Simulation summary

## RbCsZn2P2 [P-3m1]
LDA results
calculated bandgap energy: 0.51 eV

## YAgSe2 [C2/m], +1% biaxial strain in the (010) plane
HSE12 results
calculated bandgap energy: 2.96 eV

## BaMg$_2$SeS$_2$ [#71], uniaxial [001] strain of +3%
GLLB-SC results
calculated bandgap energy: 3.90 eV

## BaZnGa$_2$Ge [#119]
r2SCAN results
calculated bandgap energy: 0.00 eV

## palladium diselenide [#164], constrained to the PdTe$_2$ lattice
HSE06 results
calculated bandgap energy: 0.00 eV
experimental value: unstrained PdSe2 (Pbca): band gap = 0.4 eV (thermal gap)

## SnPbS$_2$ [#166]
SCAN0 results
calculated bandgap energy: 0.88 eV
experimental value: SnPbS2 (Pnma): optical gap = 1.05 eV

## CaAl2S4 [R-3m]
r2SCAN results
calculated bandgap energy: 2.29 eV
experimental value: CaAl2S4 (Fddd): band gap = 4.63 eV (single crystal, 300 K, optical energy gap)

## AgGaAl$_5$ [#123]
rev-vdW-DF2 results
calculated bandgap energy: 0.00 eV

## Cs$_2$Na$_2$MgZnO$_4$ [#5]
r²SCAN-L results
calculated bandgap energy: 3.01 eV

## zincblende magnesium monoxide
HSE06@PBE results
calculated bandgap energy: 5.22 eV
experimental value: MgO (rock-salt, Fm-3m): band gap = 7.8 eV (approximate)

## CuInSiTe$_4$ [#82]
MS0 results
calculated bandgap energy: 1.16 eV

## Cs2CuCl [Cmcm]
SCAN+rVV10 results
calculated bandgap energy: 0.00 eV

## Al$_2$C [#164]
MS0 results
calculated bandgap energy: 0.00 eV

## dilithium telluride [#129]
r2SCAN results
calculated bandgap energy: 2.54 eV

## Zr$_3$RuCd$_2$ [#123]
HSE06 results
calculated bandgap energy: 0.00 eV

## Ti4TaV3Mn2 [Amm2], +3% uniaxial strain along [100], other dimensions held
HSE03+SOC results
calculated bandgap energy: 0.00 eV

## vacancy-ordered double perovskite caesium hafnium chloride
LDA (VWN) results
calculated bandgap energy: 4.00 eV
experimental value: optical gap = 5.6 eV (powder, photoluminescence excitation maximum of the intrinsic 375 nm emission)

## CdZnSSe [#156]
TASK results
calculated bandgap energy: 2.65 eV
experimental value: Cd0.5Zn0.5S0.5Se0.5 (wurtzite, P63mc): band gap = 2.45 eV (film, 300 K, optical transmission)

## Ga$_2$B$_4$N$_3$P$_3$ [#21], constrained to the Al$_2$B$_4$N$_3$P$_3$ lattice
HSE06 results
calculated bandgap energy: 1.04 eV

## Ga$_2$AlAs$_3$ [#22]
HISS results
calculated bandgap energy: 0.00 eV

## BaSrZnTeO6 [F-43m]
r2SCAN results
calculated bandgap energy: 1.82 eV

## K2NiF4-type Ba$_2$ZrO$_4$, [110]–[001] shear strain: +6.75%
PBEsol results
calculated bandgap energy: 2.96 eV

## hexagonal yttrium(III) oxide [#164], uniaxial [1-100] strain of +1.5%
M06-SX results
calculated bandgap energy: 6.11 eV
experimental value: unstrained Y2O3 (cubic, Ia-3): band gap = 5.6 eV

## SrRh$_2$GeAs [#42]
PBEsol results
calculated bandgap energy: 0.00 eV

## Ga$_7$NP$_6$ [#119]
HSE06 results
calculated bandgap energy: 1.64 eV

## Sc$_4$SbS$_4$ [#87], constrained to the Sc$_4$AsS$_4$ lattice
TM results
calculated bandgap energy: 0.00 eV

## B2 RuZr
r2SCAN results
calculated bandgap energy: 0.00 eV

## Sr$_3$SeTe$_2$ [#71]
BLYP results
calculated bandgap energy: 1.90 eV

## Ba2LaRuO6 [#2]
r²SCAN+rVV10 results
remark: not the ground state
calculated bandgap energy: 0.96 eV

## KLa$_2$NbO$_6$ [#12]
HSE06 results
calculated bandgap energy: 5.31 eV

## Mg$_2$Cd$_2$ZnS$_5$ [#8]
PBEsol results
calculated bandgap energy: 1.93 eV

## InAl$_2$N$_3$ [#164], at a pressure of 6 GPa
HSE06 results
calculated bandgap energy: 4.02 eV